Calculated properties

MACE-MPA-0 (machine-learned potential) predicts that Sr2As2O2S3 (C2/m, monoclinic) (remark: without LO-TO splitting) has an ω_max(Γ) of 703 cm⁻¹. MN12-SX gives C40H24S2 (P-1, triclinic) (P = 2 GPa) a calculated minimum direct band gap of 1.034 eV. In the lab, C40H24S2 (P-1) shows an optical gap of 1.81 eV (film, UV-vis absorption onset). SCAN predicts that Sn3SiC2 (P1) (at 5 GPa) has a mean density of states in a window of roughly ±0.2 eV centred on E_F of 0.112 states/eV per atom. DFT-HSE06 gives CTi2 (P-3m1) a second-order elastic constant C13 of 45.85 GPa, a second-order elastic constant C33 of 292.2 GPa, a second-order elastic constant C44 of 31.42 GPa and a polycrystalline Poisson's ratio ν (Hill average) of 0.290. DFT-r2SCAN predicts that Fe4InGaN2 (P-6m2, hexagonal) has a mean density of states in a window of roughly ±0.2 eV centred on E_F of 0.450 states/eV per atom, an electron spin polarization in an energy window around E_F of 20.73 % and a largest local spin magnetic moment μ_spin of 2.612 μ_B. DFT-HSE06 predicts that In6GaAs2Sb5 (R3m, rhombohedral) (remark: doubtful: it includes the strain energy of another functional's geometry) has a formation energy per atom of -0.23 eV atom⁻¹. DFT-HSE06 predicts that cubic KTaO3 (under biaxial strain of +1% in the (110) plane, other dimensions fixed) has a mean nearest-neighbour distance of 2.169 Å, a minimum first-shell distance around Ta of 2.004 Å and a d_max from Ta to its first coordination shell of 2.014 Å. DFT-PBEsol gives dreyerite (BiVO4) (under biaxial strain of +1.6% in the (100) plane, other dimensions fixed) a harmonic average of the effective mass of holes over crystal directions of 0.861 m_0, a strain energy of 6.516 meV per atom and an average in-plane stress (σ_xx + σ_yy)/2 (tensile > 0) of 4.762 GPa. SevenNet-l3i5 (machine-learned potential) predicts that Ta4FeP (P4/mcc, tetragonal) ((001) plane strained biaxially by -2.4%) has a strain energy of 7.777 meV per atom and an average in-plane stress (σ_xx + σ_yy)/2 (tensile > 0) of -3.205 GPa. DFT-PBEsol gives Zr4NO (I41md, tetragonal) a calculated E_gap of 0.00 eV. DFT-r2SCAN gives WHf3S4Se4 (Cc, monoclinic) a cell volume per atom of 23.0 Å^3/atom. MACE-MPA-0 (machine-learned potential) gives MgLa3O (Pm-3m, cubic) (+2% axial strain in the [001] direction) a strain energy of 1.983 meV per atom and a uniaxial stress (tension positive) of 1.194 GPa. DD-r2SCANH predicts that MnTiF6 (Fm-3m, cubic) ((111) plane strained biaxially by -0.5%) has a calculated E_gap of 5.75 eV. SG4 predicts that BaAg2SiS3Se (P1, triclinic) has a conduction-band effective mass of 0.24 m_0. DFT-HSE06 predicts that RuCo2PtRh2Al6 (Pmm2, orthorhombic) has a mean density of states in a window of roughly ±0.4 eV centred on E_F of 0.233 states/eV per atom. rev-vdW-DF2 gives Sb3AsS3 (R-3m, rhombohedral) ((0001) plane strained biaxially by -1.5%) a mean density of states in a window of roughly ±0.4 eV centred on E_F of 0.133 states/eV per atom, a strain energy of 3.293 meV per atom and an average in-plane stress (σ_xx + σ_yy)/2 (tensile > 0) of -1.348 GPa. r2SCAN+rVV10 predicts that InB3N2P2 (Pmm2) (+1.5% biaxial strain in the (010) plane) has a d_max from N to its first coordination shell of 1.713 Å and a lattice strain perpendicular to the (010) planes of -0.192 %. DFT-r2SCAN predicts that rock-salt ScP has a cell volume per atom of 18.8 Å^3/atom. When it is measured, the volume is 18.74 Å³/atom (diffraction). rVV10 predicts that B2 YbIn has a cell volume per atom of 27.4 Å^3/atom. In the lab, it shows a volume of 27.60 Å³/atom (diffraction). PET-OMat-S (machine-learned potential) predicts that La2NiSi3 (P-62m, hexagonal) has a shear modulus (VRH average) of 28.24 GPa, an E_Hill of 75.65 GPa, a second-order elastic constant C11 of 101.8 GPa, a second-order elastic constant C12 of 61.31 GPa, a second-order elastic constant C13 of 58.39 GPa and a second-order elastic constant C33 of 157.2 GPa. DFT-HSE06 predicts that Y2Ag2ZrSnS8 (C2/m, monoclinic) has a calculated E_gap of 0.90 eV. DFT-PBEsol predicts that PdCo4Ag (F-43m, cubic) has a mean density of states in a window of roughly ±0.2 eV centred on E_F of 1.528 states/eV per atom, an electron spin polarization in an energy window around E_F of -81.98 % and a largest local spin magnetic moment μ_spin of 1.757 μ_B. DFT-r2SCAN gives Nb8Ni (Fmmm) (at 4 GPa) a mean density of states in a window of roughly ±0.2 eV centred on E_F of 0.953 states/eV per atom. rev-vdW-DF2 predicts that AlTe (C2/m, monoclinic) (fixed GaTe cell) has a harmonic average of the effective mass of holes over crystal directions of 0.547 m_0. DFT (LDA) predicts that C2H10N2O5 (P21212, orthorhombic) (P = 2 GPa) has a conduction-band effective mass of 1.67 m_0. TASK gives Pd3Au3In2 (Pmmm, orthorhombic) (-1.5% axial strain in the [001] direction) a R(589 nm) of 61.28 %, a n at 589 nm of 2.374, an imaginary part of the refractive index at 589 nm of 3.625, a n at 193 nm of 1.445 and an imaginary part of the refractive index at 193 nm of 1.727. HSEsol gives NbCoCu4 (F-43m, cubic) ((001) plane strained biaxially by +1.5%) a strain energy of 5.509 meV per atom and an average in-plane stress (σ_xx + σ_yy)/2 (tensile > 0) of 4.795 GPa. PET-OMat-S+D3(BJ) (machine-learned potential) gives C18H10F3NO6S4 (P-1, triclinic) (P = 1 GPa) a lowest optical phonon frequency at Γ (imaginary shown as negative) of 28.79 cm⁻¹. DFT (LDA) predicts that NiAl3 (Pmmm, orthorhombic) has a mean density of states in a window of roughly ±0.2 eV centred on E_F of 0.373 states/eV per atom and a mean Fermi velocity ⟨v_F⟩ of 8.047 10⁵ m/s. EAM (force field) gives Ti3Mg (Pm-3m) (remark: without LO-TO splitting) an ω_max(Γ) of 341 cm⁻¹. DFT-r2SCAN gives CdCN2 (R-3m, rhombohedral) ([11-20], [0001] shear strain component = +2.4%) a strain energy of 0.295 meV per atom and a shearing stress of 0.243 GPa. DFT-r2SCAN gives Sc3S2 (R-3m) (-3% biaxial strain in the (10-10) plane) a lattice strain perpendicular to the (10-10) planes of 2.215 %.